AuSnBi (F-43m), neutral Bi-on-Sn antisite, 24-atom cell; DFT-r2SCAN; density of states within about 0.4 eV of the Fermi level 0.353 states/eV per atom
Au2Nb3 (I4/mmm, #139), Bi incorporated on the Nb sublattice (Bi_Nb) (next to 5 Au and 9 Nb), 1 of 15 replaced; DFT-r2SCAN; substitution energy 1.61 eV
RhSi3Y3 (P-1, #2), neutral Si monovacancy (V_Si) (next to 3 Rh, 1 Si and 5 Y), cell size N_atoms = 28; DFT-r2SCAN; mean outward shift of the defect site's first shell of neighbours 0.043 Å; largest shift of a host atom 0.345 Å
Sb4Th3 (I-43d, #220), Ge incorporated on the Sb sublattice (Ge_Sb), 1 of 16 replaced; DFT-PBEsol; substitution energy 0.67 eV
I2SSb2Se (Pm, #6); HSE06+D3(BJ); calculated widest gap near the Fermi level 1.399 eV; calculated gap between filled and empty levels 1.399 eV
(100) AgBaNaSe4Sn surface (I-4, #82), thickness t = 14.8 Å; mBEEF; ionization energy 5.85 eV
tetragonal AGS; DD-PBE0; calculated widest gap near the Fermi level 2.062 eV; calculated gap between filled and empty levels 2.062 eV; vs lab value: band gap = 2.64 eV (optical absorption edge)
Ruddlesden-Popper Ba2O4Zr (I4/mmm, #139), Sr incorporated on the Ba sublattice (Sr_Ba), 1 of 10 replaced; DFT-r2SCAN; lattice constant a 4.188 Å; lattice constant c 13.41 Å; mean distance from the doped site to its 9 nearest neighbours 2.828 Å; change in volume per atom -0.875 %
Ga8Ru3Y3 (C2/m, #12), neutral Ga self-interstitial (Ga_i), cell size N_atoms = 28; r²SCAN+SOC; density of states within about 0.4 eV of the Fermi level 0.457 states/eV per atom
I4K2NaTl (P2/m, #10); DFT-HSE06; lattice constant a 8.543 Å; lattice constant b 4.936 Å; lattice constant c 8.601 Å
(11-20) C4Hf2MoNb surface (R3m, #160), thickness t = 4.8 Å; AM05; density of states within about 0.2 eV of the Fermi level 0.452 states/eV per atom
Ba2ScHfO6 (Fm-3m), neutral Sc interstitial, 30-atom cell; DFT-r2SCAN; largest shift of a host atom 0.861 Å